{"compound": "Ge6AsNO8F6", "space_group": "R3, #146", "method": "SCAN", "calculated band gap [eV]": 2.7}
{"compound": "rutile germania", "method": "PET-OMat-S (machine-learned potential)", "volume [Å³ per atom]": 10, "lab value": "volume = 9.26 Å³/atom (diffraction)"}
{"compound": "MoGeO4", "space_group": "I41md", "method": "r2SCAN", "remark": "doubtful: differences from other cells or methods may come from unequal k-meshes, smearings or other settings", "largest spin moment on one atom [μB]": 1.274}
{"compound": "MgScInS4", "space_group": "Imma", "system": "As substituting for S (next to 1 In, 2 Mg and 1 Sc), 1 in 16", "method": "PBEsol", "remark": "doubtful", "net spin moment of the cell [μB]": 0.331, "largest spin moment on one atom [μB]": 0.128}
{"compound": "HfTiSi", "space_group": "P31m, #157", "system": "Sc_Ti defect, substituted fraction x = 1/9", "method": "MVS", "density of states within about 0.4 eV of the Fermi level [states/eV per atom]": 0.563}
{"compound": "Ga5NAs4", "space_group": "Imm2, #44", "method": "PBEsol", "transverse speed of sound in a polycrystal [km/s]": 2.897, "elastic Debye temperature [K]": 353.3}
{"compound": "TiRuPtAl", "space_group": "P4mm", "system": "(110) surface, 8.9 Å film", "method": "r2SCAN+D3(BJ)", "work function [eV]": 4.6}
{"compound": "Mn2CoAl", "space_group": "F-43m", "system": "Li substituting for Co, 1 in 8", "method": "r2SCAN+rVV10", "net spin moment of the cell [μB]": 66, "largest spin moment on one atom [μB]": 3.752}